Computed values

Formula  Space group  expt.  Theory  Magnetic moment per atom [μ_B/atom]
triclinic C$_{28}$H$_{26}$Mn$_{2}$N$_{4}$O$_{10}$  P$\bar{1}$, no. 2  -  r2SCAN+rVV10  0.07
orthorhombic Ti$_{3}$Ta$_{2}$Nb$_{3}$  Immm, no. 71  -  r2SCAN  0.00
cubic Ba$_{2}$TiIrO$_{6}$  Fm$\bar{3}$m, no. 225  -  r2SCAN  0.10
monoclinic CsPuCl$_{5}$  C2/c, no. 15  -  r2SCAN+rVV10  0.57
Li₄RhHfO₆  #5  -  r2SCAN  0.08
trigonal Sr$_{3}$Fe$_{2}$TiO$_{9}$  P$\bar{3}$m1, no. 164  -  r2SCAN+U  0.53
type-a KCuF$_{3}$  -  -  r2SCAN+U  0.00
CaMn6As4  P-6m2  -  r2SCAN  0.00
orthorhombic V$_{5}$As  Cmmm, no. 65  -  r2SCAN  0.06
orthorhombic CsMnScS$_{3}$  Cmcm, no. 63  -  r2SCAN+rVV10  0.00
RbPuSn2F8  P2/m  -  r2SCAN+rVV10  0.42
BaCu2(PO4)2·H2O  P212121  -  r2SCAN  0.00
orthorhombic AgVSe$_{2}$  Pbcm, no. 57  -  r2SCAN  0.00
CaRuVO6  P-31c  -  r2SCAN  0.00
orthorhombic Cu$_{2}$O(SO$_{4}$)  Pnnm, no. 58  CuS0.5O2.5 (alloy, C2/m): saturation moment per atom = 0.0575 μB (along b, 1.5 K, neutron diffraction)  r2SCAN+U  0.00
Cu₂UI₈  #12  -  r2SCAN+rVV10  0.00
orthorhombic CsAgNpSe$_{3}$  Cmcm, no. 63  -  r2SCAN+rVV10  0.50
cubic Co$_{2}$HfIn  Fm$\bar{3}$m, no. 225  -  r2SCAN  0.00
La3CuGa2  Pnma  -  r2SCAN  0.03
monoclinic SrFeO$_{3}$  C2/m, no. 12  SrFeO3 (Pm-3m): saturation moment per atom = 0.7 μB (in a saturating field, 4 K, pulsed-field magnetization along [111])  r2SCAN+U  0.07
Hf2V3W  R-3m  -  r2SCAN  0.05
cubic KAg$_{3}$VSe$_{4}$  P$\bar{4}$3m, no. 215  -  r2SCAN+rVV10  0.00
trigonal BaNpTcO$_{6}$  P312, no. 149  -  r2SCAN+U  0.00
tetragonal Na$_{2}$Gd$_{2}$Ti$_{3}$O$_{10}$  I4/mmm, no. 139  -  r2SCAN  0.00
monoclinic Ce$_{4}$N$_{2}$Te$_{2}$S  C2/m, no. 12  -  r2SCAN  0.44
tetragonal FeCuAl$_{2}$  P4/mmm, no. 123  -  r2SCAN  0.00
orthorhombic Ag$_{2}$CrTe$_{4}$  Imma, no. 74  -  r2SCAN+rVV10  0.00
trigonal KLiFe$_{2}$Br$_{8}$  P$\bar{3}$, no. 147  -  r2SCAN+U+rVV10  0.00
orthorhombic Fe$_{2}$Pt$_{3}$Cu$_{2}$  Cmmm, no. 65  -  r2SCAN  1.04
monoclinic Rb$_{2}$Cr$_{2}$NpS$_{6}$  C2/m, no. 12  -  r2SCAN  0.00
monoclinic VPd$_{2}$Pt  P2$_{1}$/m, no. 11  -  r2SCAN  0.00
tetragonal HfZr$_{3}$Ni$_{2}$  P4mm, no. 99  -  r2SCAN  0.00